We ran PBEsol on potassium hexafluoroarsenate(V) in R-3 (ε_[0001] = +3%, uniaxial) (remark: without LO-TO splitting) and found that its highest-frequency Γ mode without LO–TO splitting is 654 cm-1. As measured, unstrained KAsF6 (R-3) has a highest zone-centre phonon of 703 cm⁻¹ (powder, infrared absorption).

We ran PBEsol on LuAlTa2O8 in Cmmm (remark: without LO-TO splitting) and found that its highest-frequency Γ mode without LO–TO splitting is 818 cm-1.

We ran PBEsol on NbBiBa2O6 in C2/m (remark: without LO-TO splitting) and found that its highest-frequency Γ mode without LO–TO splitting is 738 cm-1.

When cubic BAs in F-43m (-1% biaxial strain in the (110) plane) is calculated with PET-OMat-S (machine-learned potential) (remark: without LO-TO splitting), the highest-frequency Γ mode without LO–TO splitting is 703 cm-1. In experiments on unstrained BAs (zinc blende, F-43m), the highest zone-centre phonon is 698 cm⁻¹ (single crystal, 294 K, Raman spectroscopy).

We ran PBEsol on ZnBeTe2 in P-4m2 (ε_[001] = +1.5%, uniaxial) (remark: without LO-TO splitting) and found that its highest-frequency Γ mode without LO–TO splitting is 477 cm-1.

When RhRbS2 in R3m is calculated with PET-MAD-S 1.6+D3(BJ) (machine-learned potential) (remark: without LO-TO splitting), the highest-frequency Γ mode without LO–TO splitting is 319 cm-1.

We ran r2SCAN on Hg4Mg2Se5Te in P3m1 (using the Mg2Cd4Se5Te cell parameters) (remark: without LO-TO splitting) and found that its highest-frequency Γ mode without LO–TO splitting is 291 cm-1.

We ran rVV10 on SnSr2I6 in C2/m (+3% (001) biaxial strain) (remark: without LO-TO splitting) and found that its highest-frequency Γ mode without LO–TO splitting is 136 cm-1.

We ran PBEsol on In2Al3As3Bi2 in R3m (using the In2Al3As3Sb2 cell parameters) (remark: without LO-TO splitting) and found that its highest-frequency Γ mode without LO–TO splitting is 339 cm-1.

When SnAg2Au2Sb in I4mm is calculated with PBEsol (remark: without LO-TO splitting), the highest-frequency Γ mode without LO–TO splitting is 145 cm-1.

When CuSn2 in Pnnm (on the lattice of AuSn2) is calculated with PBEsol (remark: without LO-TO splitting), the highest-frequency Γ mode without LO–TO splitting is 164 cm-1.

We ran r2SCAN on B2 GaCo in Pm-3m (+1% (111) biaxial strain) (remark: without LO-TO splitting) and found that its highest-frequency Γ mode without LO–TO splitting is 251 cm-1.

When silicon(II) sulfide in Cmc21 (+3% biaxial strain parallel to (010), zero out-of-plane strain) is calculated with r²SCAN+D3(BJ) (remark: without LO-TO splitting), the highest-frequency Γ mode without LO–TO splitting is 572 cm-1.

We ran PBEsol on Mg4HgZnO6 in C2/m (remark: without LO-TO splitting) and found that its highest-frequency Γ mode without LO–TO splitting is 591 cm-1.

When Pb2Se3S in Fmm2 is calculated with PBEsol (remark: without LO-TO splitting), the highest-frequency Γ mode without LO–TO splitting is 355 cm-1.

When GaMnInF6 in P312 (+1.5% (0001) biaxial strain) is calculated with r2SCAN (remark: without LO-TO splitting), the highest-frequency Γ mode without LO–TO splitting is 503 cm-1.

We ran r2SCAN on AuAg3 in I4/mmm (-1% biaxial strain in the (001) plane) (remark: without LO-TO splitting) and found that its highest-frequency Γ mode without LO–TO splitting is 159 cm-1.

When Ge3C in R-3m (+2.4% biaxial strain in the (0001) plane) is calculated with GFN1-xTB (tight binding) (remark: without LO-TO splitting), the highest-frequency Γ mode without LO–TO splitting is 540 cm-1.

When TiV2SiC4 in P3m1 is calculated with r2SCAN (remark: without LO-TO splitting), the highest-frequency Γ mode without LO–TO splitting is 792 cm-1.

We ran PBEsol on SnCaNa2STe3 in Cm (remark: without LO-TO splitting) and found that its highest-frequency Γ mode without LO–TO splitting is 313 cm-1.

When cadmium(II) selenide in R3m (ε_[1-100] = -3%, uniaxial) is calculated with PET-MAD-S 1.6 (machine-learned potential) (remark: without LO-TO splitting), the highest-frequency Γ mode without LO–TO splitting is 200 cm-1.

When BiInS3 in Cmc21 is calculated with LDA (remark: without LO-TO splitting), the highest-frequency Γ mode without LO–TO splitting is 334 cm-1.

When WZn2MgN4 in I-42m is calculated with PBEsol (remark: without LO-TO splitting), the highest-frequency Γ mode without LO–TO splitting is 884 cm-1.

We ran PET-OMAD-S (machine-learned potential) on WTaGeSi3 in Cm (remark: without LO-TO splitting) and found that its highest-frequency Γ mode without LO–TO splitting is 374 cm-1.

We ran PET-OMAD-S (machine-learned potential) on Ti2Ta3WC3 in P3m1 (remark: without LO-TO splitting) and found that its highest-frequency Γ mode without LO–TO splitting is 663 cm-1.

We ran PET-MAD-S 1.6 (machine-learned potential) on AuAg3TeSe in R3 (+0.8% (0001) biaxial strain) (remark: without LO-TO splitting) and found that its highest-frequency Γ mode without LO–TO splitting is 196 cm-1.

When Ba3OS2 in P-3m1 is calculated with HSE06 (remark: without LO-TO splitting), the highest-frequency Γ mode without LO–TO splitting is 302 cm-1.

We ran SevenNet-0 (machine-learned potential) on MoTi2Mg in P4/mmm (remark: doubtful: it relaxed to a cell whose proportions differ from the given one's by over 8%; without LO-TO splitting) and found that its highest-frequency Γ mode without LO–TO splitting is 222 cm-1.

When 4H-Ge in P63/mmc (+3.6% biaxial strain in the (11-20) plane) is calculated with PBEsol (remark: without LO-TO splitting), the highest-frequency Γ mode without LO–TO splitting is 265 cm-1. Measurements on unstrained Ge (diamond, Fd-3m) find a highest zone-centre phonon of 300.7 cm⁻¹ (single crystal, 298 K, Raman scattering).

We ran r2SCAN on PbCuCs2F6 in Fm-3m (using the Cs2AgPbF6 cell parameters) (remark: doubtful: the result may have an error that comes from the set-up or the analysis; without LO-TO splitting) and found that its highest-frequency Γ mode without LO–TO splitting is 289 cm-1.

We ran PBEsol on GaScBaTe4 in P-42m (remark: without LO-TO splitting) and found that its highest-frequency Γ mode without LO–TO splitting is 259 cm-1.

We ran PBEsol on Ga2Cu2Se3S in C2 (pressure: 3 GPa) (remark: without LO-TO splitting) and found that its highest-frequency Γ mode without LO–TO splitting is 343 cm-1.